Calculations on Mg<sub>2</sub>CdZnO<sub>4</sub> in P3m1 (at a pressure of 6 GPa) with LDA yield a cell volume per atom of 12.0 A^3/atom.

Calculations on Au<sub>4</sub>SnIn in R3 (at a pressure of 8 GPa) with PBE yield a cell volume per atom of 19.2 A^3/atom.

With LDA, we obtain for BiSb<sub>3</sub>STe<sub>5</sub> in R3m a cell volume per atom of 30.2 A^3/atom.

Calculations on Fe3SnGe in R3m (-0.75% biaxial strain in the (0001) plane) with MACE-MPA-0 (machine-learned potential) yield a cell volume per atom of 14.9 A^3/atom.

With PBEsol, we obtain for Co<sub>3</sub>PdMn<sub>3</sub> in R3 a cell volume per atom of 10.8 A^3/atom.

With SevenNet-l3i5 (machine-learned potential), we obtain for BaPI in Cc a cell volume per atom of 37.4 A^3/atom.

With PBEsol, we obtain for tetragonal CrTeO6 in P4mm, tetragonal (P = 20 GPa) a cell volume per atom of 11.6 A^3/atom.

Calculations on InGa<sub>3</sub>O<sub>6</sub> in Cm (+0.8% uniaxial strain parallel to [001]) with GFN1-xTB (tight binding) yield a cell volume per atom of 11.9 A^3/atom.

Calculations on Ga<sub>5</sub>AlN<sub>6</sub> in P31m (+2% uniaxial strain parallel to [11-20]) with PET-OMat-S (machine-learned potential) yield a cell volume per atom of 11.7 A^3/atom.

With rev-vdW-DF2, we obtain for Sn3GeO4 in Cm a cell volume per atom of 17.2 A^3/atom.

Calculations on W<sub>3</sub>MoSi<sub>8</sub> in C2/m (+1.5% uniaxial strain parallel to [010]) with PBEsol yield a cell volume per atom of 13.5 A^3/atom.

Calculations on MgZn<sub>2</sub>O<sub>3</sub> in C2 (C2 ordering, 56% unlike pairs) with MACE-MPA-0 (machine-learned potential) yield a cell volume per atom of 12.3 A^3/atom.

With PET-OMat-S (machine-learned potential), we obtain for Hf<sub>2</sub>NbVO<sub>8</sub> in Cmm2 (-1% uniaxial strain parallel to [100]) a cell volume per atom of 12.1 A^3/atom.

With PBEsol+D3(BJ), we obtain for Mg<sub>2</sub>SnSiO<sub>6</sub> in R3 a cell volume per atom of 9.8 A^3/atom.

With LDA, we obtain for ferroelectric orthorhombic ZrO<sub>2</sub> (+1.2% uniaxial strain parallel to [100]) a cell volume per atom of 11.1 A^3/atom. Experimentally, unstrained ZrO2 (Pca21) has a volume of 11.28 Å³/atom (diffraction).

Calculations on RhCu<sub>5</sub>Al<sub>6</sub> in Pmmm with r²SCAN yield a cell volume per atom of 13.0 A^3/atom.

With MEAM (force field), we obtain for CsCl-type PtAl (+0.75% equibiaxial strain in (001)) a cell volume per atom of 14.1 A^3/atom.

With r²SCAN, we obtain for AlSb in F-43m (-2.4% equibiaxial strain in (001)) a cell volume per atom of 28.8 A^3/atom. Measurements on unstrained AlSb (F-43m) find a volume of 28.86 Å³/atom (diffraction).

Calculations on NbTi<sub>2</sub>MoN<sub>4</sub> in P4/mmm (at a pressure of 8 GPa) with PET-OMat-S (machine-learned potential) yield a cell volume per atom of 9.9 A^3/atom.

With MACE-MPA-0 (machine-learned potential), we obtain for NaPb3 in P4/mmm (remark: doubtful) a cell volume per atom of 29.8 A^3/atom. Experiment gives NaPb3 (Pm-3m) a volume of 29.13 Å³/atom (diffraction).

With PBE, we obtain for Pb<sub>2</sub>ZnS<sub>2</sub>Se in P3m1 a cell volume per atom of 25.3 A^3/atom.

With MACE-MPA-0 (machine-learned potential), we obtain for Ba<sub>3</sub>Zr<sub>2</sub>Te<sub>7</sub> in I4/mmm a cell volume per atom of 37.5 A^3/atom.

With PBE, we obtain for In<sub>4</sub>Ga<sub>4</sub>P<sub>3</sub>As<sub>5</sub> in P3m1 a cell volume per atom of 25.5 A^3/atom.

With PBE, we obtain for SnWO<sub>5</sub> in I4mm (at a pressure of 10 GPa) a cell volume per atom of 17.4 A^3/atom.